Simulation summary

Crystal; Space group; System; Functional; Remark; Result; measured
nine-layer rhombohedral barium ruthenium trioxide; -; -0.8% uniaxial strain parallel to [0001]; HSE12s+SOC; -; "energy relative to the unstrained cell 0.627 meV/atom; uniaxial stress, positive in tension -1.812 GPa"; -
WHfTaC3; Imm2; -; PET-OMAD-S (machine-learned potential); -; bulk modulus 295 GPa; -
body-centered cubic elemental tantalum; -; -1% (111) biaxial strain; DFT-LDA; -; "density of states within about 0.2 eV of the Fermi level 1.381 states/eV per atom; mean Fermi velocity 5.892 10⁵ m/s; Drude plasma energy (mean over directions) 9.041 eV; Drude plasma energy (in the basal plane) 9.039 eV; Drude plasma energy (along c) 9.046 eV; resistivity times mean free path, ρλ (mean over directions) 4.128 10⁻¹⁶ Ω m²"; unstrained Ta (Im-3m): plasma energy 6.2 eV
Rh3Sn; P63/mmc; -; vdW-DF3-opt2; -; density of states within about 0.2 eV of the Fermi level 0.843 states/eV per atom; -
Li2ScBS4; I-4; -; DD-RSH-CAM; -; calculated band gap 4.24 eV; -
rutile plumbic oxide; -; +2.4% biaxial (100) strain at constant perpendicular cell length; PET-OMAD-S (machine-learned potential); -; "energy relative to the unstrained cell 14.23 meV/atom; mean in-plane stress, positive in tension 6.348 GPa"; -
K2TeO3 (potassium tellurate(IV)); Cc; -; GGA-PBEsol; -; volume 19.5 Å³ per atom; K2TeO3 (P-3): volume 20.11 Å³/atom (diffraction)
Sr2HgGe; Fm-3m; -; PET-OMAD-S (machine-learned potential); -; bulk modulus 36 GPa; -
NiAuIn; Imma; +3% uniaxial strain parallel to [010]; r2SCAN meta-GGA; -; lowest optical phonon at the zone centre (negative if imaginary) 20.02 cm⁻¹; -
Cr3Si-type Nb3Rh; -; +1% [110] uniaxial strain, lateral dimensions fixed; HSE06 hybrid DFT; without LO-TO splitting; top optical phonon 323 cm⁻¹; -
ordered Mg0.25Cd0.5Hg0.25S; I-42m; -; GGA-PBEsol; doubtful; static permittivity 10.7; -
Hf2ZnIn; P4/mmm; -; GGA-PBEsol; -; "density of states within about 0.4 eV of the Fermi level 0.778 states/eV per atom; highest zone-centre vibration of the computed cell 189.9 cm⁻¹"; -
ordered Ta0.5Nb0.5W0.5Mo0.5; P4mm; -; HSE06 hybrid DFT; -; "density of states within about 0.2 eV of the Fermi level 0.592 states/eV per atom; mean Fermi velocity 7.372 10⁵ m/s; shear modulus (Hill average) 65.30 GPa; Young's modulus (Hill average) 180.2 GPa; elastic constant C11 395.4 GPa; elastic constant C12 178.3 GPa"; Ta0.5Nb0.5W0.5Mo0.5 (Im-3m): Young's modulus 220 GPa
ThCr2Si2-type BaRu2As2; -; -; GGA-PBEsol; -; energy of formation -0.70 eV per atom; -
ZnPd2Cu; Fm-3m; -0.8% (110) biaxial strain; HSE03; without LO-TO splitting; top optical phonon 216 cm⁻¹; -
Ni2In-type MnCoGe; -; +2.4% (10-10) biaxial strain; PBEsol+SOC; -; calculated band gap 0.00 eV; -
SnSi3; P-4m2; +3% uniaxial strain along [100], other dimensions held; GGA-PBEsol; doubtful: the gap is so narrow that the bands may be crossed or inverted; calculated smallest direct gap 0.159 eV; -
Hf2TaTiN2; Amm2; -; DFT-LDA; doubtful: it includes the strain energy of another functional's geometry; energy of formation -1.46 eV per atom; -
BaRhSi3; I4mm; -; r²SCAN+SOC; -; volume 19.4 Å³ per atom; -
Sr2AuP; Fm-3m; -; GGA-PBEsol; -; "elastic constant C44 24.06 GPa; Poisson's ratio (Hill average) 0.251; longitudinal speed of sound in a polycrystal 3.730 km/s; transverse speed of sound in a polycrystal 2.152 km/s; elastic Debye temperature 241.9 K"; -
Sr2NiCu; Amm2; -; MACE-MPA-0 (machine-learned potential); -; bulk modulus 27 GPa; -
Cs2MnCl5Br; I4mm; -; optB88-vdW; doubtful: it includes the strain energy of another functional's geometry; energy of formation -1.70 eV per atom; -
Cs2HgPbCl6; Fm-3m; -; r²SCAN50; -; calculated band gap 4.74 eV; -
WVSiN; Pmm2; -; GGA-PBEsol; -; resistivity at 300 K 48.0 μΩ cm; -